When the point defect N_O (site 2 of 3) in Ba₂Ir₃O₈ in #12 (substitution level 1/16) is calculated with HSE06 (remark: doubtful: the average over energy may be far from the value at the Fermi level itself, and can even change the other way), the density of states within about 0.4 eV of the Fermi level is 0.188 states/eV per atom.
We ran LDA on the point defect Pt_Ir in Ta₂NbIr in #131 (substitution level 1/8) and found that its density of states within about 0.4 eV of the Fermi level is 0.699 states/eV per atom.
When Rh substituting for Cu in L12 AuCu3 in Pm-3m (16.7% Rh) is calculated with HISS, the density of states within about 0.4 eV of the Fermi level is 0.240 states/eV per atom.
We ran HISS on La6AuIn2 in P-62m and found that its density of states within about 0.4 eV of the Fermi level is 1.065 states/eV per atom.
We ran optB88-vdW on the point defect In_Sn in NiSnSb in #166 (doped with 25% indium) and found that its density of states within about 0.4 eV of the Fermi level is 0.485 states/eV per atom.
When the point defect W_Ag (site 1 of 2) in 4H hexagonal silver (substitution level 1/36) is calculated with LDA (remark: doubtful), the density of states within about 0.4 eV of the Fermi level is 0.358 states/eV per atom.
When the point defect Mn_Co in CoNiAs in #216 (substitution level 1/8) is calculated with PBEsol, the density of states within about 0.4 eV of the Fermi level is 0.642 states/eV per atom.
When the point defect Pd_Ir⁰ in Ti₃Ir₂Pd in #123 (24-atom supercell) is calculated with SOGGA11, the density of states within about 0.4 eV of the Fermi level is 1.115 states/eV per atom.
When the point defect Al_Si⁰ in Co₂Al₃Si in #227 (24-atom supercell) is calculated with LDA, the density of states within about 0.4 eV of the Fermi level is 0.286 states/eV per atom.
We ran r²SCAN on Y substituting for Th in ThOs2 in Fd-3m (25% Y) and found that its density of states within about 0.4 eV of the Fermi level is 0.862 states/eV per atom.
When Mn3Si in Fm-3m is calculated with MS0, the density of states within about 0.4 eV of the Fermi level is 0.466 states/eV per atom, the spin polarisation near the Fermi level is -86.05 % and the largest spin moment on one atom is 1.062 μB. Experimentally, it has an ordered moment of 0.19 μB (DO3, for Mn, A,C site).
When Mn₃ZnC in #221 is calculated with rev-vdW-DF2, the density of states within about 0.4 eV of the Fermi level is 0.951 states/eV per atom, the spin polarisation near the Fermi level is -21.77 % and the largest spin moment on one atom is 1.788 μB. Measurements on it find an ordered moment of 1.3 μB (powder, for Mn, 295 K, neutron diffraction).
We ran OFR2 on the point defect Ag_Pt in Pt₂In₃ in #164 (doped with 8.33% silver) and found that its density of states within about 0.4 eV of the Fermi level is 0.263 states/eV per atom.
We ran BEEF-vdW on Mn₄FeNi₁₅ in #123 and found that its density of states within about 0.4 eV of the Fermi level is 0.923 states/eV per atom, its spin polarisation near the Fermi level is -4.44 % and its largest spin moment on one atom is 3.256 μB.
We ran HSE06 on InAl₅N₃P₃ in #156 and found that its density of states within about 0.4 eV of the Fermi level is 0.049 states/eV per atom.
We ran MS1 on Au₈Ga₃Sn₂ in #12 and found that its density of states within about 0.4 eV of the Fermi level is 0.302 states/eV per atom.
When the point defect Cr_Ca⁰ in Ca₂Cr₃O₈ in #12 (26-atom supercell) is calculated with vdW-DF-cx, the density of states within about 0.4 eV of the Fermi level is 0.474 states/eV per atom, the spin polarisation near the Fermi level is 99.98 %, the net spin moment of the cell is 16 μB and the largest spin moment on one atom is 2.740 μB.
We ran r²SCAN on the point defect V_N⁰ (site 1 of 5) in Hf₈CN₇ in #10 (32-atom supercell) and found that its density of states within about 0.4 eV of the Fermi level is 0.237 states/eV per atom.
When the point defect O_C (next to 3 Al and 3 Ti) in Al₄Ti₃C₆ in #166 (doped with 4.17% oxygen) is calculated with PBEsol, the density of states within about 0.4 eV of the Fermi level is 0.184 states/eV per atom.
We ran r²SCAN-L on the point defect Co_Ru (site 4 of 5) in Ru₄Ir in #187 (doped with 4.17% cobalt) and found that its density of states within about 0.4 eV of the Fermi level is 0.896 states/eV per atom.
We ran r²SCAN on ScAgGa in P-6m2 and found that its density of states within about 0.4 eV of the Fermi level is 0.562 states/eV per atom.
We ran OFR2 on Ta₄B₇P in #191 (well-separated dopants) and found that its density of states within about 0.4 eV of the Fermi level is 0.342 states/eV per atom.
When TaNiSi in #62 is calculated with TM, the density of states within about 0.4 eV of the Fermi level is 0.564 states/eV per atom.
When RuPt₇Al₈ in #221 is calculated with LAK (remark: doubtful), the density of states within about 0.4 eV of the Fermi level is 0.374 states/eV per atom and the energy of mixing from RuAl and PtAl in the Pm-3m structure is -22.96 meV/atom.
When the point defect V_Ti⁰ (site 3 of 3) in RbTi₅Se₈ in #12 (28-atom supercell) is calculated with r²SCAN, the density of states within about 0.4 eV of the Fermi level is 0.581 states/eV per atom.
We ran HSEsol on the point defect Si_Ge⁰ in Ni₅GeSi in #123 (28-atom supercell) and found that its density of states within about 0.4 eV of the Fermi level is 0.193 states/eV per atom.
We ran HISS on MgAg₅Ga₆ in #12 and found that its density of states within about 0.4 eV of the Fermi level is 0.267 states/eV per atom.
We ran PBEsol on the point defect V_Pd⁰ in TaRuPtPd in #47 (32-atom supercell) and found that its density of states within about 0.4 eV of the Fermi level is 0.611 states/eV per atom.
When Hf₄MoIr₃ in #69 is calculated with r²SCAN, the density of states within about 0.4 eV of the Fermi level is 0.383 states/eV per atom.
We ran optPBE-vdW on the point defect S_Te (site 3 of 3) in HfZr₂Se₃Te₃ in #156 (substitution level 1/12) and found that its density of states within about 0.4 eV of the Fermi level is 0.238 states/eV per atom.
We ran HSE06 on Pt₂SnSb₃ in #6 and found that its density of states within about 0.4 eV of the Fermi level is 0.203 states/eV per atom.
When Ba₃In₂Bi₂Sb₂ in #8 is calculated with PBEsol, the density of states within about 0.4 eV of the Fermi level is 0.287 states/eV per atom and the energy of mixing from Ba3In2Bi4 and Ba3In2Sb4 in the C2/m structure is 2.553 meV/atom.